First-principles data

| crystal | space group | theory | remark | result | experiment |
|---|---|---|---|---|---|
| GaLuO$_3$ | P6$_3$cm | PBE0 | - | calculated min. direct gap 5.33 eV; crystal density 8.19 g/cm³; energy relative to the most stable decomposition products 15 meV/atom | GaLuO3 (phase not stated): density = 8.8 g/cm³ |
| CrMn$_2$O$_6$Sb | R3 | HSE06 | - | calculated min. direct gap 3.33 eV | - |
| In$_2$S$_5$ | C2/m | HSE06 | - | calculated min. direct gap 2.04 eV | - |
| BaHfN$_2$ | P4/nmm | HSE06 | - | calculated min. direct gap 2.32 eV; calculated band gap with SOC 2.21 eV | smallest direct gap = 2.18 eV (298 K, diffuse reflectance), band gap = 2.17 eV (polycrystal, optical absorption edge) |
| GaO$_6$Y$_3$ | Cmc2$_1$ | PBE0 | - | calculated min. direct gap 6.33 eV; crystal density 5.44 g/cm³; energy relative to the most stable decomposition products 5 meV/atom | band gap = 5.49 eV (powder, UV-visible absorption) |
| AuPb$_4$Rb$_3$ | Pmmn | HSE06 | - | calculated min. direct gap 0.88 eV | - |
| LaDyO3 | Pnma | HSE06 | 4f levels left out | calculated min. direct gap 6.31 eV | - |
| Ca2Ge2As3P | C2 | r²SCANh | - | calculated min. direct gap 1.98 eV; calculated band gap with SOC 1.29 eV; crystal density 4.01 g/cm³; energy relative to the most stable decomposition products 109 meV/atom | - |
| NaO$_7$V$_3$ | Pmmn | HSE06 | - | calculated min. direct gap 2.56 eV; crystal density 3.30 g/cm³; energy relative to the most stable decomposition products 10 meV/atom | - |
| BaCaMgP$_2$ | Cmc2$_1$ | HSE06 | - | calculated min. direct gap 1.63 eV | - |
| Hg$_4$MgTe$_5$ | I$\bar{4}$m2 | HSE06 | - | calculated min. direct gap 0.44 eV; calculated band gap with SOC 0.15 eV; crystal density 6.95 g/cm³; energy relative to the most stable decomposition products 5 meV/atom | - |
| InAlO2 | Pna21 | r²SCAN+rVV10 | - | calculated min. direct gap 2.30 eV | - |